Ca2SeF2 (I4/mmm) | r2SCAN meta-GGA | directional harmonic mean hole mass ⟨1/mh*⟩⁻¹ 0.717 m_0
NaSnAlF6 (P1) | DD-r2SCANH | computed smallest direct gap 8.197 eV
InAlAsSb (Pmm2) | DFT (PBEsol) | computed smallest direct gap 0.164 eV
Ni3Sb (Pm-3m) | HSE06 hybrid DFT | near-Fermi-level density of states (DOS, window half-width ≈ 0.4 eV) 0.518 states/eV per atom
Ca3Cd2 (Immm) | DFT (PBEsol) | wavenumber of the lowest-lying optical phonon at the Brillouin zone centre (negative if imaginary) 51.40 cm⁻¹
CaPS3 (R-3) | DFT-LDA | electron effective mass m* 1.05 m_0
LaGa2Si2 (P-3m1) | HSEsol+SOC | near-Fermi-level density of states (DOS, window half-width ≈ 0.2 eV) 0.301 states/eV per atom
RbY2TlS4 (P-6m2) | DFT (PBEsol) | elastic constant C13 29.22 GPa | elastic constant C33 87.80 GPa | elastic constant C44 26.54 GPa | ν (Hill average) 0.261 | longitudinal sound velocity vl (polycrystalline) 4.216 km/s | speed of sound (shear waves, polycrystal) 2.398 km/s
Ga2BNAs2 (Cm) | r2SCAN+D3(BJ)-ATM | mean atomic volume 16 Å³/atom
delafossite copper indium oxide | HSE06 hybrid DFT | computed smallest direct gap 2.647 eV
α-VIr (Cmmm), -1.5% uniaxial strain along [100] | HSE06 hybrid DFT | mean atomic volume 13 Å³/atom; vs measured: unstrained VIr (Cmmm): volume = 13.67 Å³/atom (diffraction)
NaAgYInI6 (R3) | DFT (PBEsol) | computed band gap Eg 2.1 eV
B3P2Sb (Imm2) | DFT (PBEsol) | mean atomic volume 13 Å³/atom
HfV2O4 (I41/amd) | DFT (PBEsol) | mean atomic volume 10 Å³/atom
Nb4Cr (I4/m) | HSEsol | computed band gap Eg 0.0 eV
TaRuCo (P63/mmc), +3% uniaxial strain along [0001] | r2SCAN meta-GGA | mean transverse strain ε_trans -0.703 %
NaAlI4 (sodium aluminum iodide) (I-4) | vdW-DF-cx | mean atomic volume 43 Å³/atom; vs measured: NaAlI4 (Pnma): volume = 41.29 Å³/atom (diffraction)
TaW5 (Cmmm), at 3 GPa | EAM (force field) | mean atomic volume 16 Å³/atom
TiIr (Cmmm) | optB86b-vdW | near-Fermi-level density of states (DOS, window half-width ≈ 0.2 eV) 0.794 states/eV per atom | average electron speed at the Fermi level 3.584 10⁵ m/s
CdZnSe2 (P-4m2), -1% biaxial strain in the (001) plane | DFT (PBEsol) | wavenumber of the lowest-lying optical phonon at the Brillouin zone centre (negative if imaginary) 49.78 cm⁻¹
CuGeSbTe (R3m), +2.4% shear strain between [0001] and [11-20] | r2SCAN+SOC | computed band gap Eg 0.0 eV
CsYHgF6 (P312), +2% uniaxial strain along [0001], other dimensions held | r2SCAN meta-GGA | wavenumber of the lowest-lying optical phonon at the Brillouin zone centre (negative if imaginary) 51.34 cm⁻¹ | average high-frequency dielectric constant 2.064 | n∞ (orientational average) 1.437 | signed birefringence (nε − nω) -0.070
LuNbO4 (Cmc21) | DFT (PBEsol) | wavenumber of the lowest-lying optical phonon at the Brillouin zone centre (negative if imaginary) 64.19 cm⁻¹ | average high-frequency dielectric constant 5.176 | n∞ (orientational average) 2.275
In2PBi (I-42d) | MS0 | computed band gap Eg 0.0 eV